## Cs5FeO3I in Amm2
DFT-PBE results
largest site-resolved magnetic moment: 2.95 μB
saturation magnetic polarisation J_s: 0.00 T
energy of the lowest non-ferromagnetic order relative to the ferromagnetic state: -1 meV per magnetic atom

## Mn3Mo3O8 in C2/m
r2SCAN+U results
largest site-resolved magnetic moment: 4.01 μB
saturation magnetic polarisation J_s: 0.20 T
energy of the lowest non-ferromagnetic order relative to the ferromagnetic state: -117 meV per magnetic atom

## ZrNbF8 in Cmmm
DFT (r2SCAN) results
largest site-resolved magnetic moment: 0.43 μB
saturation magnetic polarisation J_s: 0.00 T
energy of the lowest non-ferromagnetic order relative to the ferromagnetic state: -9 meV per magnetic atom

## Mn2SnO6 in P42/mnm
DFT-PBE results
largest site-resolved magnetic moment: 2.33 μB
saturation magnetic polarisation J_s: 0.00 T
energy of the lowest non-ferromagnetic order relative to the ferromagnetic state: -74 meV per magnetic atom

## Cr3O8 in P21/c
DFT (r2SCAN) results
largest site-resolved magnetic moment: 1.57 μB
saturation magnetic polarisation J_s: 0.00 T
energy of the lowest non-ferromagnetic order relative to the ferromagnetic state: -9 meV per magnetic atom

## ordered ScIn0.5Ga0.5 in Cmcm
DFT (r2SCAN) results
remark: the magnetic order is undecided
largest site-resolved magnetic moment: 0.17 μB
saturation magnetic polarisation J_s: 0.09 T
Fermi-level spin polarization magnitude: 34 %
energy of the lowest non-ferromagnetic order relative to the ferromagnetic state: 3.6 meV per magnetic atom

## VRuOs in Ama2
DFT (r2SCAN) results
largest site-resolved magnetic moment: 0.80 μB
saturation magnetic polarisation J_s: 0.25 T
Fermi-level spin polarization magnitude: 0.0 %
energy of the lowest non-ferromagnetic order relative to the ferromagnetic state: 14.4 meV per magnetic atom

## Mn5O8 in C2/m
r2SCAN+U results
largest site-resolved magnetic moment: 4.10 μB
saturation magnetic polarisation J_s: 0.00 T
energy of the lowest non-ferromagnetic order relative to the ferromagnetic state: -1 meV per magnetic atom
observed: ordered moment 3.8 μB (for Mn, 9 K, neutron powder diffraction)